DFT-PBE run on TiTaAl2 (space group P2/m), Ge_Al defect (next to 6 Al, 2 Ta and 4 Ti), 1 in 18 finished: lattice constant a = 5.010 Å, lattice constant b = 2.872 Å, lattice constant c = 5.080 Å, mean distance from the doped site to its 12 nearest neighbours = 2.886 Å, change in volume per atom = -0.084 %
TPSS run on In2Ga3PAs4(100) (space group I-4m2), 8.2 Å film finished: electron affinity = 3.9 eV
MACE-MPA-0 (machine-learned potential) run on BN (space group P-6m2), 2D slab, 1 layer (remark: doubtful: it includes the strain energy of another functional's geometry) finished: energy of formation = -1.3 eV/atom
DFT (LDA) run on alpha-AgGaO2 (space group R-3m), (11-20) surface, 9.0 Å film (remark: doubtful: it includes the strain energy of another functional's geometry) finished: surface energy = 1.3 J/m2
PBE+D3(BJ) run on WMoSe4 (space group Pmma), 2D slab, 1 layer finished: electron affinity = 3.7 eV
RPBE run on δ-Al3Ni2 (space group P-3m1), neutral V_Al defect (6-fold site), 30-atom cell finished: density of states within about 0.4 eV of the Fermi level = 0.353 states/eV per atom
DFT-r2SCAN run on Co2Si (space group Pnma) finished: net moment = 0.5 μB/atom
DFT-PBEsol run on Cu2GaInO4 (space group P-3m1), neutral V_Cu defect, 32-atom cell finished: mean outward shift of the defect site's first shell of neighbours = 0.066 Å, largest shift of a host atom = 0.115 Å
DFT-PBE run on YCoGa5 (space group P4/mmm), neutral Ga vacancy (12-fold site), 28-atom cell finished: density of states within about 0.4 eV of the Fermi level = 0.393 states/eV per atom
DFT-PBE run on CdZnNbVO7 (space group P1) finished: hole mass (harmonic mean over directions) = 2.539 m_e, shear modulus (Hill average) = 27.51 GPa, Young's modulus (Hill average) = 73.79 GPa, highest zone-centre vibration of the computed cell = 909.1 cm⁻¹, Poisson's ratio (Hill average) = 0.341, longitudinal speed of sound in a polycrystal = 5.037 km/s
MACE-MPA-0 (machine-learned potential) run on Pb6SSe5 (space group C2/m) finished: shear modulus (Hill average) = 21.96 GPa, Young's modulus (Hill average) = 56.56 GPa, Poisson's ratio (Hill average) = 0.288, longitudinal speed of sound in a polycrystal = 3.079 km/s, transverse speed of sound in a polycrystal = 1.681 km/s, elastic Debye temperature = 180.2 K
DFT-r2SCAN run on Al4SbP3 (space group P-43m) (remark: doubtful: it includes the strain energy of another functional's geometry) finished: energy of mixing from AlP and AlSb in the F-43m structure = 63.99 meV/atom
DFT-PBE run on MgCd3Zn2S6 (space group P3m1), In substituting for Cd (site 2 of 3), 1 in 9 finished: lattice constant a = 4.051 Å, lattice constant c = 20.11 Å, mean distance from the doped site to its 4 nearest neighbours = 2.551 Å, change in volume per atom = 0.911 %
DFT-PBE run on PtNi3Al4 (space group P4/mmm), Cu_Ni defect (site 1 of 2), 1 in 12 finished: substitution energy = 0.8 eV
DFT-PBEsol run on ZrGa3 (space group I4/mmm), Sc_Zr defect, 1 in 9 finished: lattice constant a = 3.871 Å, lattice constant c = 9.029 Å, mean distance from the doped site to its 12 nearest neighbours = 2.889 Å, change in volume per atom = 0.034 %
DFT-PBEsol run on HfTaC2(110) (space group P4/mmm), 4.5 Å film finished: surface energy = 2.0 J/m2
DFT (LDA) run on CsKCl2 (space group Cmcm) (remark: doubtful) finished: hole mass (harmonic mean over directions) = 2.547 m_e
PBE0@PBE run on trirutile-type MgTa2O6(001), 18.4 Å film finished: theoretical smallest direct gap = 5.396 eV; vs experimental value: bulk MgTa2O6 (P42/mnm): band gap 4.28 eV (absorption edge in optical transmission)
AM05 run on CsRbGe2Br6 (space group Pm), neutral Ge_i defect, 30-atom cell finished: theoretical widest gap near the Fermi level = 1.750 eV, theoretical gap between filled and empty levels = 1.750 eV
PBE+D3 run on alpha-PbO2-type GeO2 (space group Pbcn), Ag substituting for Ge, 25% Ag (remark: doubtful: the moment doesn't fit the electron count, so bands are partly filled on this k-mesh) finished: net spin moment of the cell = 0.868 μB, largest spin moment on one atom = 0.286 μB
PW91 run on BiCuSeO(100) (space group P4/nmm), 3.9 Å film finished: electron affinity = 3.3 eV
AM05 run on ScIn2Y3Al6N12 (space group P31m) finished: mean electron mass = 0.26 m_e
PBE+D3(BJ) run on MoReS4 (space group Pm), sheet, 3 layers finished: density of states within about 0.2 eV of the Fermi level = 0.472 states/eV per atom
WC run on AlInGa4Sb6 (space group Cm) (remark: doubtful: it includes the strain energy of another functional's geometry) finished: energy of mixing from InGa2Sb3 and AlGa2Sb3 in the Imm2 structure = 1.935 meV/atom
DFT-PBEsol run on TiSiGe (space group Fdd2) finished: energy of formation = -0.6 eV/atom
r2SCAN+D3(BJ) run on PbCl2-type ThS2(001), 8.6 Å film finished: electron affinity = 3.7 eV
rSCAN run on GaAlP2 (space group Pmn21), (100) surface, 3.8 Å film (remark: doubtful: it includes the strain energy of another functional's geometry) finished: surface energy = 0.7 J/m2
DFT-PBEsol run on NiAs-type AlAs (space group P63/mmc), neutral As vacancy, 72-atom cell (remark: doubtful) finished: density of states within about 0.4 eV of the Fermi level = 0.190 states/eV per atom
SevenNet-0 (machine-learned potential) run on YScN2 (space group C2/m) finished: shear modulus (Hill average) = 100.9 GPa, Young's modulus (Hill average) = 256.0 GPa
SevenNet-0 (machine-learned potential) run on Cu2TlTe2(101) (space group I4/mmm), 3.9 Å film finished: surface energy = 0.2 J/m2
DFT-PBEsol run on NiAs-type CrTe (space group P63/mmc), (11-20) surface, 8.1 Å film finished: mean distance to the nearest neighbour = 2.693 Å, distance between the film's outermost nuclei = 6.371 Å, shortest distance between two atoms = 2.666 Å
DFT-PBEsol run on Au3In(100) (space group Pmmn), 4.7 Å film (remark: doubtful: it includes the strain energy of another functional's geometry) finished: surface energy = 1.0 J/m2